We ran PBEsol on HfGeO₄ (Cmmm) and found that its volume per atom is 10.9 Å³/atom. Experimentally, HfGeO4 (I41/a) has a volume of 10.34 Å³/atom (diffraction). We ran r²SCAN+D3(BJ) on C2Cl4N3P (Cmcm) and found that its calculated lowest direct bandgap is 3.984 eV.